DFT results

[HISS] Ba2SrCu6Ga3 (C2/m): average volume per atom = 23 A^3/atom
[SevenNet-0 (machine-learned potential)] CrAl2Ga2 (Fmmm): average volume per atom = 18 A^3/atom
[r2SCAN+D3(BJ)-ATM] Ta5NbC3 (P3m1): average volume per atom = 14 A^3/atom
[WC] Au2AgZn (P4/mmm), P = 4 GPa: average volume per atom = 16 A^3/atom
[PBEsol] Al5Sb3Se3 (Pmm2): average volume per atom = 28 A^3/atom
[r2SCAN] Pb2SnS3 (Immm): average volume per atom = 26 A^3/atom
[PBEsol] CuZn2Al (Pmmn): average volume per atom = 14 A^3/atom
[CHGNet 0.3.0 (machine-learned potential)] zinc-blende GaN (F-43m), -0.8% biaxial strain in the (001) plane: average volume per atom = 12 A^3/atom; vs lab value: unstrained GaN (P63mc): volume 11.52 Å³/atom (diffraction)
[SevenNet-0 (machine-learned potential)] BaAuNiAs2 (I-4m2) (remark: doubtful: it relaxed to a cell whose proportions differ from the given one's by over 8%): average volume per atom = 23 A^3/atom
[r2SCAN+SOC] Nb3Au (Pm-3n): average volume per atom = 18 A^3/atom; vs lab value: volume 17.56 Å³/atom (diffraction)
[AM05] NaBa2AgBr6 (R3): average volume per atom = 35 A^3/atom
[HSE12s] Al4C2SSe (I-4): average volume per atom = 16 A^3/atom
[rigid-ion Morse (force field)] zirconia (P42/nmc), P = 15 GPa (remark: doubtful): average volume per atom = 11 A^3/atom; vs lab value: ZrO2 (P42/nmc) at ambient pressure: volume 11.13 Å³/atom (diffraction)
[r2SCAN] Sc2PBi (P63/mmc): average volume per atom = 23 A^3/atom
[PET-MAD-S 1.6 (machine-learned potential)] SrPb4 (I4/mmm): average volume per atom = 36 A^3/atom
[LDA] WMoIrRh (Pmmm): average volume per atom = 14 A^3/atom
[HSE06] ordered CoGa0.25Al0.75 (Pmmm): average volume per atom = 11 A^3/atom
[PBEsol] Sn2Cd2Se3Te (Pm): average volume per atom = 31 A^3/atom
[r2SCAN] Ga2NP (Pmm2): average volume per atom = 15 A^3/atom
[PBEsol] zinc-blende lanthanum nitride: average volume per atom = 21 A^3/atom; vs lab value: LaN (Fm-3m): volume 18.30 Å³/atom (diffraction)
[HSE06] Ba2Y2AsP (Imma): average volume per atom = 37 A^3/atom
[PBEsol] MgHg2WN4 (I-42m): average volume per atom = 15 A^3/atom
[PBEsol] In2GaP3 (I-4m2), (001) plane strained biaxially by -2.25%: average volume per atom = 23 A^3/atom
[r2SCAN] ordered Sn0.125Si0.875 (I-42m), (001) plane strained biaxially by -1%: average volume per atom = 21 A^3/atom
[r2SCAN] ordered GaP0.75Sb0.25 (Amm2): average volume per atom = 22 A^3/atom
[SCAN+rVV10] Ta4Ti3 (P6/mmm): average volume per atom = 17 A^3/atom
[LAK] ε-Fe2N-type ditungsten carbide: average volume per atom = 13 A^3/atom
[HSE12s] molybdenum(III) oxide (R-3c): average volume per atom = 10 A^3/atom
[SG4] SrCaRh3Zn (R3m): average volume per atom = 18 A^3/atom
[r2SCAN] La2Co2I (P-6m2): average volume per atom = 25 A^3/atom
[SevenNet-0 (machine-learned potential)] CuPt-ordered Ga0.5Al0.5As (R3m), (0001) plane strained biaxially by +0.75%: average volume per atom = 24 A^3/atom
[GFN1-xTB (tight binding)] ordered Ge0.75Sn0.25 (R-3m): average volume per atom = 26 A^3/atom